DFT results

With MACE-MPA-0 (machine-learned potential), we obtain for LiO6Rb5 (Imm2, orthorhombic) a Debye temperature Θ_D from the average sound velocity of 157.2 K.

With HSE, we obtain for Al2CFe2La2 (C2/m, monoclinic) a Debye temperature Θ_D from the average sound velocity of 345.4 K.

Calculations on CsSbZn (F-43m, cubic) with GGA-PBEsol yield a minimum optical phonon frequency ω_min at the Γ point (imaginary modes negative) of 89.76 1/cm.

Calculations on CsF7LuY (Amm2, orthorhombic) with r²SCAN yield an a of 4.350 angstrom, a b-axis length of 6.935 angstrom, a unit-cell parameter c of 11.46 angstrom, a density of 5.088 g/cm³ and a nearest-neighbor distance averaged over all atoms of 2.278 angstrom.

With GGA-PBEsol, we obtain for BP2Ru3Sc3 (P-62m, hexagonal) a bulk modulus B_0 of 192 GPa.

Calculations on GaBNAs (P-6m2) (at 1.5 GPa) with LDA (VWN) (remark: doubtful: the gap is so narrow that the bands may be crossed or inverted) yield a calculated minimum direct energy gap of 0.240 eV.

With GGA-PBEsol, we obtain for GePPd2Sr (I4mm, tetragonal) a calculated band gap E_g of 0.00 eV.

With HSE, we obtain for Al2GaIn2P5 (I-4m2, tetragonal) a calculated minimum direct energy gap of 2.243 eV.

Calculations on LiTaRuPb (F-43m) with rMS-RPBEl yield a formation energy of -0.05 eV atom⁻¹.

With GGA-PBEsol, we obtain for CCoPtY2 (P4/mmm, tetragonal) a D(E) averaged from about 0.2 eV below to about 0.2 eV above E_F of 0.460 states/eV per atom, a Voigt–Reuss–Hill shear modulus of 62.79 GPa, an E_VRH of 163.3 GPa, an elastic stiffness c11 of 242.7 GPa, an elastic stiffness c12 of 66.13 GPa and an elastic stiffness c13 of 60.65 GPa.

Calculations on Mn2N (P63/mmc, hexagonal) (+3.6% biaxial strain in (0001), no Poisson relaxation) with HSE yield a D(E) averaged from about 0.2 eV below to about 0.2 eV above E_F of 0.471 states/eV per atom, a total energy per atom referenced to zero strain of 49.13 meV/atom and a mean biaxial stress (tension positive) of 22.73 GPa.

Calculations on Cd2Sc2O5 (R3m) with r²SCAN yield a V/N of 13.9 Å3/atom.

With HSE, we obtain for La3S6Sc (P3m1, trigonal) a calculated minimum direct energy gap of 2.835 eV and a directionally averaged hole effective mass (harmonic mean) of 0.552 m₀.

With PET-OMAD-S+D3(BJ) (machine-learned potential), we obtain for Bi3O2S3 (I4/mmm, tetragonal) a V/N of 19.6 Å3/atom. In the lab, Bi3O2S3 (I4/mmm) shows a volume of 20.31 Å³/atom (diffraction).

Calculations on MoTaTiW (Pm, monoclinic) with r²SCAN yield a formation energy of -0.06 eV atom⁻¹.

Calculations on Pb2Sn2Se2STe (Pmmm) with LDA (remark: doubtful: it includes the strain energy of another functional's geometry) yield an E_mix (ref. Pb2Sn2Se3Te and Pb2Sn2S3Te, both Pmmm) of 0.365 meV/atom.